Computed values

Sn2OF2 (C2/m, no. 12) by DFT-LDA (remark: doubtful: it includes the strain energy of another functional's geometry) -> formation energy -2.06 eV/atom
InAlN2 (P3m1, no. 156) by GGA-PBE (remark: doubtful: it includes the strain energy of another functional's geometry) -> formation energy -0.51 eV/atom
hexagonal boron nitride, +1.6% uniaxial strain along [11-20], other dimensions held by GFN1-xTB (tight binding) -> energy difference ΔE with respect to the unstrained lattice 5.994 meV atom⁻¹, σ_uniaxial (tensile > 0) 12.87 GPa
cubic lithium bismuthide (Fm-3m, no. 225) by GGA-PBEsol (remark: without LO-TO splitting) -> highest optical phonon frequency at Γ 323 cm⁻¹
ScInGaN3 (P3m1, no. 156) by GGA-PBEsol -> volume 11.1 A^3/atom
PtSe2 (platinum diselenide), sheet, +1.5% biaxial strain in its plane by PET-OMat-S (machine-learned potential) -> wavenumber of the lowest-lying optical phonon at the Brillouin zone centre (negative if imaginary) 166.8 cm⁻¹
Ag2FCl (P4/mmm, no. 123), on the lattice of Na2FCl by GGA-PBEsol -> mean NN distance 2.607 angstrom, mean Ag-site bond distance (CN = 6) 2.618 angstrom
isoferroplatinum (FePt3) by r2SCAN meta-GGA (remark: not the ground state) -> volume 14.7 A^3/atom [observed: volume = 14.42 Å³/atom (diffraction)]
MnHgS2 (P-4m2, no. 115) by GGA-PBE (remark: not the ground state) -> density ρ 5.474 g/cc, mean NN distance 2.468 angstrom, unit-cell parameter a 4.101 angstrom, unit-cell parameter c 5.766 angstrom, mean Mn-site bond distance (CN = 4) 2.426 angstrom
SnSi4Ge5 (I-4, no. 82) by DFT-LDA -> computed minimum direct band gap 1.217 eV
SnSiO4 (Cmmm, no. 65), -2% biaxial strain in the (001) plane by r2SCAN meta-GGA -> volume 9.6 A^3/atom
IrCoSi2 (P2_1, no. 4), +1% biaxial strain in the (001) plane by GGA-PBEsol -> unit-cell parameter a 4.607 angstrom, lattice parameter b 4.640 angstrom, unit-cell parameter c 4.525 angstrom, density ρ 10.55 g/cc, mean NN distance 2.356 angstrom, d_min(Co–first shell) 2.316 angstrom